First-principles data

Tl6SiGeF14 [No. 65] | DFT (r2SCAN) | mean atomic volume 16.7 Å^3/atom
W2Mo [No. 67] | PET-MAD-S 1.6 (machine-learned potential) | mean atomic volume 15.9 Å^3/atom
In2GaAlAs2N2 [No. 6] | DFT (LDA) | mean atomic volume 18.1 Å^3/atom
Ta3NbBi4 [C2] | DFT (PBE) | mean atomic volume 23.2 Å^3/atom
Ca2Au2Pb [P4/mbm] | PET-OMat-S (machine-learned potential) (remark: doubtful: it relaxed to a cell whose proportions differ from the given one's by over 8%) | mean atomic volume 25.5 Å^3/atom [experiment: volume = 24.72 Å³/atom (293 K, diffraction)]
hcp hafnium | DFT (PBEsol) | mean atomic volume 21.7 Å^3/atom [experiment: volume = 22.38 Å³/atom (diffraction)]
GaAl2P2As [Imm2] | DFT (PBEsol) | mean atomic volume 21.1 Å^3/atom
B2 MgAu [No. 221] | EAM (force field) | mean atomic volume 19.1 Å^3/atom [experiment: volume = 17.48 Å³/atom (diffraction)]
alpha-tin monosulfide | vdW-DF-cx | mean atomic volume 24.4 Å^3/atom [experiment: volume = 24.31 Å³/atom (diffraction)]
Sr2ZrTiO6 [No. 123] | DFT (PBE) | mean atomic volume 13.3 Å^3/atom
NbSiC2 [No. 115] | PET-OMat-S (machine-learned potential) | mean atomic volume 12.5 Å^3/atom
Ca2SeO [No. 123] | DFT (PBEsol) | mean atomic volume 20.2 Å^3/atom
Ba3Sr [Fm-3m] | DFT (PBE) | mean atomic volume 63.9 Å^3/atom
Li2TaNbS6 [No. 146] | DFT (PBE) | mean atomic volume 19.5 Å^3/atom
MgZnCdO3 [No. 8] | DFT (PBE) | mean atomic volume 13.9 Å^3/atom
ordered Cs0.25K0.75 [No. 225] | WC (remark: doubtful: the pseudopotential, basis or grid may have caused an error) | mean atomic volume 67.9 Å^3/atom
MgCdZr2Ni4In2 [No. 38] | DFT (r2SCAN) | mean atomic volume 16.9 Å^3/atom
Zr4CuHg [No. 123] | DFT (PBE) | mean atomic volume 21.0 Å^3/atom
calcite calcium carbonate [No. 167] | DFT (PBEsol) | mean atomic volume 12.2 Å^3/atom [experiment: volume = 12.14 Å³/atom (diffraction)]
Ga2InAlO6 [No. 8] | DFT (PBEsol) | mean atomic volume 11.2 Å^3/atom
bismuth telluride [No. 166] | PET-MAD-S 1.6+D3(BJ) (machine-learned potential) | mean atomic volume 35.0 Å^3/atom [experiment: volume = 33.95 Å³/atom (diffraction)]
ordered HfSe1.5S0.5 [No. 164] | SevenNet-l3i5+D3(BJ) (machine-learned potential) | mean atomic volume 23.9 Å^3/atom
TiZr2SnS8 [No. 12] | DFT (PBEsol) | mean atomic volume 22.0 Å^3/atom
In4AlGaSe3S3 [No. 8] | PBE+D3(BJ) | mean atomic volume 23.6 Å^3/atom
TaMo3 [No. 225] | PET-MAD-S 1.6 (machine-learned potential) | mean atomic volume 16.2 Å^3/atom
Sb2SeTe2 [No. 160] | SevenNet-0+D3(BJ) (machine-learned potential) | mean atomic volume 29.7 Å^3/atom [experiment: Sb2SeTe2 (R-3m): volume = 30.32 Å³/atom (302 K, diffraction)]
Sc2AlIn3N6 [No. 8] | PET-MAD-S 1.6+D3(BJ) (machine-learned potential) | mean atomic volume 14.2 Å^3/atom
NaHS [P21/m] | DFT (PBEsol) | mean atomic volume 16.4 Å^3/atom
Ti4W2NbMoSi8 [No. 38] | DFT (r2SCAN) | mean atomic volume 14.8 Å^3/atom
Pt3CoSi4 [No. 8] | PET-OMat-S (machine-learned potential) | mean atomic volume 14.4 Å^3/atom
BiSbTe3 [No. 160] | PBE+D3(BJ) | mean atomic volume 32.5 Å^3/atom
VSnS4 [No. 12] | r2SCAN+rVV10 | mean atomic volume 20.7 Å^3/atom